cubic Pb1 Pd1 Ti6 [Pm-3] | hybrid DFT (HSE06) | computed E<sub>gap</sub>: 0.00 eV
AuCu3 [Pmmm] | PET-OMat-S (machine-learned potential) | atomic volume: 13.4 A^3/atom; vs experimental value: AuCu3 (Pm-3m): volume = 13.08 Å³/atom (diffraction)
cubic Rh1 Sb1 Se1 [P2<sub>1</sub>3] | hybrid DFT (HSE06) | atomic volume: 19.7 A^3/atom
orthorhombic Al2 B1 Ga1 Sb4 [Pmm2] | PET-OMat-S (machine-learned potential) | atomic volume: 27.0 A^3/atom